DFT results

Formula & Symmetry & Case & Method & Remark & Result & observed \\
\hline
AgBe₃₅O₃₆ & Cm & - & HSE06 & - & computed electronic band gap 1.28 eV & - \\
lutetium ruthenium boride LuRu$_{3}$B$_{2}$ & P6/mmm, no. 191 & (21$\bar{3}$0) surface plane & r2SCAN & - & surface formation energy 2.36 J m⁻² & - \\
lead titanium oxide PbTi$_{3}$O$_{7}$ & P2$_{1}$/m, no. 11 & (011) surface plane & r²SCAN+rVV10 & - & surface formation energy 0.89 J m⁻² & - \\
thorium ruthenium boride ThRu$_{2}$B$_{2}$ & Fddd, no. 70 & (011) surface plane & r2SCAN & - & E$_{vac}$ − E$_{F}$ 2.95 eV & - \\
magnesium zinc tin oxide Mg$_{11}$Zn$_{24}$SnO$_{36}$ & Fmm2, no. 42 & - & r²SCANh & - & computed E$_{gap}$ with SO coupling 1.44 eV; density ρ 4.91 g cm⁻³; ΔE vs. competing phases 72 meV/atom & - \\
rubidium sodium sulfide RbNaS & P4/nmm, no. 129 & - & r2SCAN & - & volume 27.8 Å^3/atom & volume = 27.78 Å³/atom (diffraction) \\
Sc3Rh5B2 & P4/mbm & - & r2SCAN & - & bulk modulus B$_{0}$ 189 GPa & - \\
lanthanum lutetium zirconium oxide LaLu$_{15}$Zr$_{16}$O$_{56}$ & C2, no. 5 & - & r2SCAN & - & volume 15.8 Å^3/atom & - \\
Ga24ReB7N32 & P1 & - & r2SCAN & - & density ρ 6.02 g cm⁻³; ΔE vs. competing phases 268 meV/atom; cohesive energy (E$_{coh}$) 4.78 eV atom⁻¹ & - \\
lead chromium zirconium oxide Pb$_{16}$CrZr$_{15}$O$_{48}$ & P1, no. 1 & (10$\bar{1}$) surface plane & r2SCAN & may be polar & surface formation energy 1.02 J m⁻² & - \\
MgHg3Te4 & P-43m & (110) surface, against: CdTe & band alignment in G0W0 (on r²SCAN's bands) & - & ionization energy (G0W0) 5.96 eV; G0W0 electron affinity 5.16 eV; G0W0 conduction band offset relative to CdTe -0.67 eV; G₀W₀ VBO for holes coming from CdTe -0.34 eV; limiting energy barrier from CdTe calculated with one-shot GW -0.67 eV & - \\
ordered Ca$_{2}$ZnGe$_{1.25}$Si$_{0.75}$O$_{7}$ & P1, no. 1 & - & HSE06 & - & computed electronic band gap 5.34 eV & - \\